DFT results

According to r2SCAN, Hg$_{3}$Zn$_{5}$S$_{6}$Te$_{2}$ [P3m1, trigonal] has a bulk modulus K of 61 GPa.
Experimentally, unstrained BiTe (Fm-3m) has a volume of 33.85 Å³/atom (diffraction). At the GFN1-xTB (tight binding) level, BiTe [Fm$\bar{3}$m, cubic] (-1.5% (001) biaxial strain) shows a V/N of 29.9 Å³ per atom.
According to PET-OMat-S (machine-learned potential), HfZr$_{4}$Zn$_{5}$ [P4/mmm, tetragonal] has a polycrystalline shear modulus in the Voigt-Reuss-Hill approximation of 39.00 GPa, an E$_{VRH}$ of 104.2 GPa, a second-order elastic constant C$_{11}$ of 128.8 GPa, a second-order elastic constant C$_{12}$ of 95.05 GPa, a second-order elastic constant C$_{13}$ of 95.11 GPa and a second-order elastic constant C$_{33}$ of 129.2 GPa.
According to HSE06, Co$_{4}$ZnIn$_{3}$ [P4/mmm, tetragonal] has a V/N of 13.8 Å³ per atom.